Computed values

[GGA-PBEsol] half-Heusler MgPdSb in F-43m: electron-phonon coupling constant λ = 0.332, electrons' mean free path at 300 K = 11.87 nm
[r²SCAN] MoTe2 in Pnnm, no. 58 (remark: doubtful): electron-phonon coupling constant λ = 0.152, electrons' mean free path at 300 K = 13.13 nm
[r²SCAN] Mo2C in Pnnm, no. 58, fixed Nb2C cell: electron-phonon coupling constant λ = 1.000, electrons' mean free path at 300 K = 2.196 nm; vs experiment: unstrained Mo2C (Pbcn): electron–phonon coupling constant = 0.51 (polycrystal, by McMillan's formula, inverted McMillan formula)
[r²SCAN] Zr4BN3 in Pm-3m, no. 221: electron-phonon coupling constant λ = 0.602, electrons' mean free path at 300 K = 6.173 nm
[r²SCAN] TaNbMo in Imma, no. 74: electron-phonon coupling constant λ = 0.315, electrons' mean free path at 300 K = 9.455 nm
[r²SCAN] ScIr2In in Fm-3m, no. 225: electron-phonon coupling constant λ = 0.049, electrons' mean free path at 300 K = 70.41 nm
[r²SCAN] Ag4In in C2/m, no. 12: electron-phonon coupling constant λ = 0.288, electrons' mean free path at 300 K = 20.57 nm
[r²SCAN] NbZr3C4 in Pmmm, no. 47: electron-phonon coupling constant λ = 0.507, electrons' mean free path at 300 K = 6.886 nm
[r²SCAN] TaVW2 in Imm2, no. 44: electron-phonon coupling constant λ = 0.476, electrons' mean free path at 300 K = 8.405 nm
[r²SCAN] rutile RuO2, applied [110]–[001] shear of +3.6%: electron-phonon coupling constant λ = 0.625, electrons' mean free path at 300 K = 5.242 nm
[r²SCAN] TiNb5N3 in Cm: electron-phonon coupling constant λ = 0.330, electrons' mean free path at 300 K = 6.940 nm
[r²SCAN] MoNbAl6 in Cmmm, no. 65: electron-phonon coupling constant λ = 0.533, electrons' mean free path at 300 K = 4.030 nm
[r²SCAN] RuNi2Cu in P-6m2, no. 187, uniaxial strain ∥ [1-100]: -0.75%: electron-phonon coupling constant λ = 0.297, electrons' mean free path at 300 K = 7.501 nm
[GGA-PBEsol] TaNi3Al2 in P4/mmm, no. 123 (remark: doubtful): electron-phonon coupling constant λ = 0.488
[GGA-PBEsol] WNb in P21/m, no. 11, fixed TaNb cell: electron-phonon coupling constant λ = 0.324, electrons' mean free path at 300 K = 11.22 nm
[GGA-PBEsol] Ir: electron-phonon coupling constant λ = 0.393, electrons' mean free path at 300 K = 9.255 nm; vs experiment: electron–phonon coupling constant = 0.35 (fcc)
[r²SCAN] Co2Al5 in C2/m: electron-phonon coupling constant λ = 0.282, electrons' mean free path at 300 K = 8.665 nm
[r²SCAN] LaIn2 in Fd-3m, no. 227: electron-phonon coupling constant λ = 0.728, electrons' mean free path at 300 K = 6.126 nm
[r²SCAN] LaNi3Zn2 in Cmmm, no. 65: electron-phonon coupling constant λ = 0.354, electrons' mean free path at 300 K = 5.549 nm
[r²SCAN] Zr2HfN in Immm, no. 71, fixed Zr2TiN cell: electron-phonon coupling constant λ = 0.402, electrons' mean free path at 300 K = 5.462 nm
[GGA-PBEsol] Ba2ZrNbO6 in Fm-3m, at 6 GPa: electron-phonon coupling constant λ = 0.174, electrons' mean free path at 300 K = 17.09 nm
[r²SCAN] BaInZn2Ge in Imm2, no. 44: electron-phonon coupling constant λ = 0.377, electrons' mean free path at 300 K = 9.923 nm
[GGA-PBEsol] Sr2GaSn in Amm2, no. 38 (remark: doubtful): electron-phonon coupling constant λ = 0.225, electrons' mean free path at 300 K = 6.415 nm
[r²SCAN] SrAg4In in F-43m, no. 216: electron-phonon coupling constant λ = 0.522, electrons' mean free path at 300 K = 7.107 nm
[r²SCAN] Mo2Ru3Ir2Rh in Amm2, no. 38: electron-phonon coupling constant λ = 0.271, electrons' mean free path at 300 K = 14.14 nm
[GGA-PBEsol] WPt in P-1, no. 2: electron-phonon coupling constant λ = 0.362, electrons' mean free path at 300 K = 7.592 nm
[r²SCAN] Ga2NP in P3m1, no. 156, +2.4% (10-10) biaxial strain, out-of-plane dimension fixed (remark: doubtful): electron-phonon coupling constant λ = 0.134, electrons' mean free path at 300 K = 31.64 nm
[r²SCAN] Ca2Al2In in Immm, no. 71, fixed Ca2Zn2In cell: electron-phonon coupling constant λ = 0.525, electrons' mean free path at 300 K = 5.795 nm
[r²SCAN] antiperovskite Lu3InN: electron-phonon coupling constant λ = 0.223, electrons' mean free path at 300 K = 9.806 nm
[r²SCAN] In2NAs in P3m1, no. 156, +3% (10-10) biaxial strain, out-of-plane dimension fixed (remark: doubtful): electron-phonon coupling constant λ = 0.261, electrons' mean free path at 300 K = 10.76 nm
[r²SCAN] Nb2RuMo in C2/m: electron-phonon coupling constant λ = 0.456, electrons' mean free path at 300 K = 7.926 nm
[r²SCAN] Cu7Ge in Fm-3m, no. 225, applied [110]–[001] shear of +0.75%: electron-phonon coupling constant λ = 0.206, electrons' mean free path at 300 K = 19.50 nm